{"formula": "Ga₂Al₃NP₄", "sg": "Cm, No. 8", "case": "(010) slab, 5.6 Å thick film", "xc": "HSE06@PBE", "ionisation energy [eV]": 6.08}
{"formula": "Mo₂Se₃Te", "sg": "Pmc2₁, No. 26", "xc": "HSE06@PBE", "calculated smallest valence-to-conduction band gap at the same k-point [eV]": 1.334, "experiment": "Mo2Se3Te (alloy, P63/mmc): optical gap = 1.42 eV (1 layer, photoluminescence peak)"}
{"formula": "LaBiO2I2", "sg": "P4mm", "case": "sheet, 1 layer", "xc": "PBE+D3(BJ)", "enthalpy of formation [eV atom⁻¹]": -2.01}
{"formula": "WMoSTe₃", "sg": "P3m1, No. 156", "case": "neutral V_Te defect (site 3 of 3), supercell size: 24 atoms", "xc": "HSE06", "remark": "doubtful: the moment doesn't fit the electron count, so bands are partly filled on this k-mesh", "calculated E_gap (HOMO-LUMO) [eV]": 0.000, "total magnetization of the cell [Bohr magnetons]": 1, "largest atomic spin magnetic moment [Bohr magnetons]": 0.722}
{"formula": "Cr2MoWN4", "sg": "P2/m", "xc": "PBE", "mean atomic volume [Å³/atom]": 9.2}
{"formula": "selenium", "sg": "P3₁21, No. 152", "case": "Sb_Se defect, 5.56% Sb doping", "xc": "PBE+D3(BJ)", "unit-cell parameter a [angstrom]": 4.064, "c [angstrom]": 5.149, "avg. dopant–NN distance (2 neighbors) [angstrom]": 2.664, "change in cell volume per atom [%]": 0.444}
{"formula": "Hf₂ZrTiO₈", "sg": "P-42m, No. 111", "case": "La_Zr defect, 1/4 substitution", "xc": "SevenNet-0 (machine-learned potential)", "substitution energy E_sub [eV]": 1.45}
{"formula": "CoFe", "sg": "R-3m, No. 166", "xc": "PBEsol", "mean atomic volume [Å³/atom]": 10.7, "experiment": "CoFe (Pm-3m): volume = 11.66 Å³/atom (diffraction)"}
{"formula": "WGeSi", "sg": "C2/m, No. 12", "case": "(100) slab, 16.0 Å thick film", "xc": "PBEsol", "workfunction [eV]": 4.57}
{"formula": "HZO", "sg": "P2₁, No. 4", "case": "(001) slab, 10.4 Å thick film", "xc": "PBEsol", "ionisation energy [eV]": 4.56}
{"formula": "Mg₂SnS₃", "sg": "Immm, No. 71", "case": "(010) slab, 8.2 Å thick film", "xc": "r2SCAN", "E_vac − E_CBM [eV]": 3.23}
{"formula": "CdMnTe2", "sg": "P-3m1", "xc": "PBEsol", "enthalpy of formation [eV atom⁻¹]": -0.06}
{"formula": "LiTi₃S₆", "sg": "P-3m1, No. 164", "case": "vanadium atom occupying a Ti lattice site (site 1 of 2), 1/12 substitution", "xc": "HSE06", "total magnetization of the cell [Bohr magnetons]": 2.965, "largest atomic spin magnetic moment [Bohr magnetons]": 1.996}
{"formula": "ZrVC₂", "sg": "P4/mmm, No. 123", "case": "(110) slab, 4.4 Å thick film", "xc": "PBEsol", "surface energy [J m-2]": 1.48}
{"formula": "KO₃Br", "sg": "R3m, No. 160", "case": "(11-20) slab, 8.9 Å thick film", "xc": "r2SCAN", "ionisation energy [eV]": 6.83}
{"formula": "4H-silicon carbide", "case": "B_C defect (site 1 of 2), -1.6% biaxial strain in the (0001) plane, 1/16 doping", "xc": "GFN1-xTB (tight binding)", "calculated largest gap near EF [eV]": 1.368, "calculated E_gap (HOMO-LUMO) [eV]": 0.000, "experiment": "undoped SiC (4H, P63mc): band gap = 3.25 eV (300 K)"}
{"formula": "Mo₃CP₂", "sg": "R32, No. 155", "case": "O_C defect, 1/4 substitution", "xc": "PBE", "density of states within about 0.4 eV of the Fermi energy [states/eV per atom]": 0.535}
{"formula": "hafnium germanate", "sg": "Cmmm, No. 65", "case": "neutral V_Hf defect, supercell size: 48 atoms", "xc": "PBE", "remark": "doubtful", "calculated largest gap near EF [eV]": 1.519}
{"formula": "Na₃ClI₂", "sg": "P-3m1, No. 164", "case": "neutral V_Cl defect, supercell size: 24 atoms, reference: pure elements", "xc": "PBE", "defect formation energy [eV]": 4.31}
{"formula": "beta-SrSi2", "sg": "I41/amd", "case": "neutral Si vacancy, 30-atom cell", "xc": "r²SCAN+rVV10", "density of states within about 0.4 eV of the Fermi energy [states/eV per atom]": 0.318}
{"formula": "WRe₂", "sg": "P-3m1, No. 164", "case": "neutral Hᵢ defect, 24-atom simulation cell, W-rich chemical potentials", "xc": "SevenNet-l3i5 (machine-learned potential)", "defect formation energy [eV]": 0.33}
{"formula": "VW₂N₃", "sg": "Amm2, No. 38", "case": "Sn_W defect (site 1 of 2), 10% Sn doping", "xc": "PBE", "density of states within about 0.4 eV of the Fermi energy [states/eV per atom]": 0.481}
{"formula": "LaFeSi", "case": "(100)-oriented film, thickness ≈ 8 Å, indices referred to the ordered cell, Li substituted for the outermost La", "xc": "PBEsol", "density of states within about 0.2 eV of the Fermi energy [states/eV per atom]": 0.805, "spin polarization near EF [%]": -35.01, "largest atomic spin magnetic moment [Bohr magnetons]": 1.589}
{"formula": "MnBi2Se4", "sg": "P-1", "case": "Sn substituting for Bi (7-fold site), 1 in 8", "xc": "r2SCAN", "remark": "not the ground state", "total magnetization of the cell [Bohr magnetons]": 19, "largest atomic spin magnetic moment [Bohr magnetons]": 4.380}
{"formula": "Ag₂AlInW₄O₁₆", "sg": "P2, No. 3", "xc": "PBEsol", "mean atomic volume [Å³/atom]": 12.0}
{"formula": "CdHgZnS3", "sg": "P3m1", "xc": "MACE-MPA-0 (machine-learned potential)", "min. optical phonon freq. at Γ (imag. as negative) [cm⁻¹]": 28.88}
{"formula": "delta-titanium dihydride", "sg": "Fm-3m, No. 225", "case": "(110) slab, 4.7 Å thick film", "xc": "PBEsol", "density of states within about 0.2 eV of the Fermi energy [states/eV per atom]": 0.569}
{"formula": "LiI3O8", "sg": "P-4", "xc": "PBE", "C11 [GPa]": 27.99, "C12 [GPa]": 26.29, "C13 [GPa]": 10.54, "C33 [GPa]": 34.74, "C44 [GPa]": 9.05, "maximum zone-centre vibrational frequency of the computational cell [cm⁻¹]": 775.6}
{"formula": "TaMo", "sg": "Cmmm, No. 65", "case": "(010) slab, 14.0 Å thick film", "xc": "PBE", "mean nearest-neighbour distance [angstrom]": 2.746, "geometric slab thickness excluding atomic radii [angstrom]": 11.63, "shortest nearest-neighbor distance [angstrom]": 2.710}
{"formula": "RuNiGe₂", "sg": "Pmn2₁, No. 31", "case": "(010) slab, 11.3 Å thick film", "xc": "PBEsol", "workfunction [eV]": 4.44}
{"formula": "LiSc2Ga2", "sg": "P4/mbm", "xc": "rev-vdW-DF2", "calculated band gap [eV]": 0.00}
{"formula": "chromium(III) iodide", "sg": "P3₁12, No. 151", "case": "atomically thin sheet, 1-layer", "xc": "LDA", "ionisation energy [eV]": 5.86}